Computed values

Experimentally, BaZrO3 (cubic perovskite, Pm-3m) has a smallest direct gap of 4.86 eV (UV-visible transmittance).
Task: estimate the DSH result for BaZrO3 (I4/mcm).
Answer: calculated smallest direct gap 6.014 eV

Task: estimate the WC result for BeAg2TiS4 (I-42m) (-1% uniaxial strain along [100]).
Answer: calculated smallest direct gap 1.174 eV

In experiments on unstrained ZnO (P63mc), the band gap is 3.24 eV (powder, diffuse reflectance).
Task: estimate the QSGW result for rock-salt ZnO (Fm-3m) ([001] axis strained by +1.5%, remaining dimensions unchanged).
Answer: calculated smallest direct gap 4.675 eV

Q: What does PBEsol give for Mg2PbSnSe4 (P2/m)?
A: The calculated smallest direct gap is 0.450 eV.